First-principles data

At the LDA level, Ge₂Bi₂Te₅ (space group No. 8) (+1% equibiaxial strain in (010)) shows a calculated min. direct gap of 0.256 eV.
According to PET-OMat-S (machine-learned potential), HfCoNiSi2 (space group I-4m2) has a C44 of 96.59 GPa, a VRH Poisson's ratio of 0.302, a polycrystalline P-wave velocity of 5.750 km/s, an aggregate shear-wave velocity VS of 3.063 km/s and an elastic Debye temperature θD of 428.6 K.
At the PBEsol0 level, ordered In₀.₇₅Al₀.₂₅N (space group No. 156) shows a calculated min. direct gap of 1.928 eV.
At the LDA level, quartz (silica) (space group No. 152) (+1% equibiaxial strain in (11-20)) shows a calculated min. direct gap of 6.277 eV. When unstrained SiO2 (P42/mnm) is measured, the optical gap is 8.75 eV (single crystal, 290 K, optical absorption threshold).
According to PET-MAD-S 1.6 (machine-learned potential), KIF4 (space group I4/mcm) has a volume per atom of 19 Å³/atom.
At the PBEsol level, molybdenum (under an applied pressure of 5 GPa) shows an electronic DOS in a window of about ±0.2 eV centered on the Fermi energy of 0.609 states/eV per atom, an average Fermi velocity of 8.194 10⁵ m/s, a directionally averaged bare plasma frequency of 9.031 eV and a bulk resistivity × MFP, directional mean of 5.718 10⁻¹⁶ Ω m². Experiment gives Mo (Im-3m) a product of resistivity and mean free path of 6.2 10⁻¹⁶ Ω m² (film, 295 K, by Fuchs' model, Fuchs-Sondheimer fit of resistivity against thickness). Experiment gives Mo (Im-3m) at ambient pressure a plasma energy of 7.2 eV (295 K, Drude fit).
According to MACE-MPA-0 (machine-learned potential), Sc₅YN₆ (space group No. 12) has a lowest ω_opt(Γ) (< 0 if imaginary) of 164.2 cm⁻¹.
At the r2SCAN level, AgHgBiS3 (space group Cc) shows a D_calc of 7.091 g/cm3, an average nearest-neighbor distance of 2.478 Å, an a-axis length of 7.172 Å, a lattice constant b of 11.74 Å, a unit-cell parameter c of 7.544 Å and a β (conventional cell) of 115.2 °.
According to PBEsol, NbSiC₂ (space group No. 156) has an electronic DOS in a window of about ±0.2 eV centered on the Fermi energy of 0.237 states/eV per atom, a G_VRH of 71.72 GPa, a VRH Young's modulus of 192.7 GPa, a C11 of 349.6 GPa, a C12 of 109.1 GPa and a C13 of 136.6 GPa.
At the PBE0@PBE level, GaAl3N4 (space group Pm) (-1% uniaxial strain along [100]) shows a calculated band gap of 5.4 eV. Experimentally, Al0.75Ga0.25N (alloy, wurtzite, P63mc) has a band gap of 5.25 eV (film, 300 K, deep-UV photoluminescence).
At the GFN1-xTB (tight binding) level, ordered Ge₀.₅Si₂.₅N₄ (space group No. 82) (+1.6% equibiaxial strain in (001)) shows a volume per atom of 11 Å³/atom.
At the PBE level, Nb4AsP3 (space group C2) (+2.4% uniaxial strain along [010]) shows a strain energy Es of 5.213 meV per atom and a uniaxial tensile stress (negative in compression) of 4.275 GPa.
According to PBE, Cu₃TeS₃Cl (space group No. 160) ((10-10) plane strained biaxially by -2.4%, remaining dimensions unchanged) has an effective mass of electrons of 0.61 m_0.
According to MS2, ordered WS₁.₅Se₀.₅ (space group No. 156) (-2.4% equibiaxial strain in (0001)) has a calculated band gap of 1.0 eV.
At the WC level, La₂MoN₂O₂ (space group No. 187) (under an applied pressure of 3 GPa) shows a net spin moment of 0.1 μ_B/atom.
At the HSE06 level, a sheet of AlP shows an electron affinity (EA) of 2.6 eV.